Within DFT-r2SCAN, Hf3Fe2Ni in P4/mmm (under uniaxial strain of +3% in the [100] direction) (remark: doubtful) is found to have an E_strain of 9.975 meV per atom.
Within HISS, IrAl5 in Pmmm is found to have a D(E) averaged from about 0.2 eV below to about 0.2 eV above EF of 0.298 states/eV per atom.
NiCuAl in Cmcm (-2.4% biaxial strain parallel to (010)) was studied in DFT-r2SCAN, where its lowest zone-center optical phonon frequency (negative if imaginary) equals 87.75 cm-1.
Mo2Sn3Sb in Fmm2 was studied in DFT-PBEsol (remark: without LO-TO splitting), where its highest phonon wavenumber at q = 0 (without LO–TO splitting) equals 224 cm-1.
Li2MgC2O6 in R-3m was studied in DFT-r2SCAN, where its average electron effective mass equals 1.01 m_0.
K2S2O5 in P21/m (-2.25% biaxial strain parallel to (001)) was studied in SOGGA, where its lowest zone-center optical phonon frequency (negative if imaginary) equals 50.50 cm-1.
paramontroseite VO2 in Pnma (+1% biaxial strain in the (001) plane) was studied in DFT-PBEsol, where its average volume per atom equals 10.5 A^3/atom. In experiments on unstrained VO2 (Pnma), the volume is 11.21 Å³/atom (diffraction).
Within DFT-r2SCAN, Y2ScGaN4 in Pmmm (remark: without LO-TO splitting) is found to have a highest phonon wavenumber at q = 0 (without LO–TO splitting) of 644 cm-1.
Within DFT-HSE06, Z-phase TaCrN is found to have a D(E) averaged from about 0.2 eV below to about 0.2 eV above EF of 0.271 states/eV per atom, a modulus of rigidity (Hill average) of 206.4 GPa, a Hill-averaged Young's modulus of 513.0 GPa, a C11 of 677.9 GPa, a C12 of 264.3 GPa and a C13 of 153.3 GPa.
Within DFT-r2SCAN, MnPt5 in Cmmm is found to have a D(E) averaged from about 0.2 eV below to about 0.2 eV above EF of 0.775 states/eV per atom, a DOS spin polarization near EF of 21.05 % and a maximum local spin moment of 4.165 μB.
Within DFT-r2SCAN, TaAlSeCl4 in C2 (lattice fixed to that of TaGaSeCl4) is found to have an average distance from each atom to its closest neighbor of 2.379 angstrom and a mean Al-site bond distance (CN = 10) of 3.374 angstrom.
RbTaO3 in Pm-3m was studied in DFT-r2SCAN, where its lattice parameter a equals 4.033 angstrom, its density ρ equals 7.961 g/cm^3 and its average distance from each atom to its closest neighbor equals 2.183 angstrom. As measured, it has a = 4.041 Å (300 K, synchrotron powder XRD).
Within DFT-PBEsol, CsInBr3 in Imm2 ((001) plane strained biaxially by -4.5%, remaining dimensions unchanged) is found to have a lowest zone-center optical phonon frequency (negative if imaginary) of 19.56 cm-1, an average ε∞ of 3.329 and a long-wavelength refractive index n∞ averaged over polarisation directions of 1.824.
Within DFT-r2SCAN, Heusler Fe2GaV (-0.75% biaxial strain parallel to (001)) (remark: without LO-TO splitting) is found to have a highest phonon wavenumber at q = 0 (without LO–TO splitting) of 324 cm-1.
KNa2TlBrCl3 in Pm was studied in DFT-r2SCAN, where its theoretical band gap Eg equals 3.92 eV.
hexagonal diamond Si in P63/mmc (+3% biaxial strain in the (10-10) plane) was studied in DFT-r2SCAN, where its cell parameter along the c axis equals 6.525 angstrom, its density ρ equals 2.212 g/cm^3, its average distance from each atom to its closest neighbor equals 2.361 angstrom, its shortest Si nearest-neighbour distance equals 2.361 angstrom, its maximum first-shell Si–neighbour separation r_max equals 2.428 angstrom and its strain along the (10-10) plane normal equals -1.199 %. When unstrained Si (α) is measured, the density is 2.33 g/cm³ (298 K). When unstrained Si (δ, hP4, P63/mmc) is measured, a = 3.8, c = 6.28 Å (metastable, decompressed from β-Si).
Within DFT-r2SCAN, Co2FeAl in Fm-3m (-2% biaxial strain in the (001) plane) is found to have a density ρ of 7.495 g/cm^3, an average distance from each atom to its closest neighbor of 2.436 angstrom, a shortest Al nearest-neighbour distance of 2.436 angstrom, a maximum first-shell Al–neighbour separation r_max of 2.436 angstrom and a strain along the (001) plane normal of 2.197 %.
Within DFT (LDA), Ga4Al4TeSe7 in P3m1 (remark: doubtful: it includes the strain energy of another functional's geometry) is found to have a formation energy per atom of -0.57 eV per atom.
Within DFT-HSE06, HfNbCGa in P63mc (on the lattice of HfNbCSn) is found to have a theoretical band gap Eg of 0.00 eV.
Within PET-MAD-S 1.6 (machine-learned potential), TaSi2CGe2 in Imm2 (remark: without LO-TO splitting) is found to have a highest phonon wavenumber at q = 0 (without LO–TO splitting) of 763 cm-1.
Within DD-PBE0, pyrophyllite dehydroxylate (Al2Si4O11) (+2.25% biaxial strain parallel to (001)) is found to have a theoretical direct band gap of 8.522 eV.
Within TM, WMoAl2 in Pm is found to have an average volume per atom of 15.0 A^3/atom.
Within optPBE-vdW, ZrRu2Sn in Fm-3m (remark: without LO-TO splitting) is found to have a highest phonon wavenumber at q = 0 (without LO–TO splitting) of 201 cm-1.
Within DFT-r2SCAN, MgFeO4 in Pnc2 is found to have a maximum local spin moment of 2.180 μB.